First-principles data

At the PET-OMat-S (machine-learned potential) level, trigonal Se in No. 152 shows an arithmetic mean of the Voigt and Reuss shear moduli of 6.23 GPa, an E_Hill of 15.00 GPa, a stiffness matrix element C11 of 8.27 GPa, a stiffness matrix element C12 of 2.34 GPa, a stiffness matrix element C13 of 5.67 GPa and a stiffness matrix element C33 of 59.69 GPa. In experiments on it, the shear modulus is 6.6 GPa (trigonal gray, polycrystal), the Young's modulus is 24 GPa, the C11 is 18.7 GPa (hexagonal, single crystal, 300 K), the C12 is 7.1 GPa (hexagonal, single crystal, 300 K), the C13 is 25.2 GPa (trigonal, single crystal, 298 K) and the C33 is 83.6 GPa (single crystal).
According to MACE-MPA-0 (machine-learned potential), RbGeBrI2 in No. 8 has an arithmetic mean of the Voigt and Reuss shear moduli of 4.76 GPa, an E_Hill of 12.50 GPa, a Poisson's ratio (Voigt–Reuss–Hill average) of 0.312, a longitudinal sound velocity vl (polycrystalline) of 2.173 km/s, a polycrystalline transverse sound velocity of 1.135 km/s and a θD from the mean sound velocity of 106.9 K.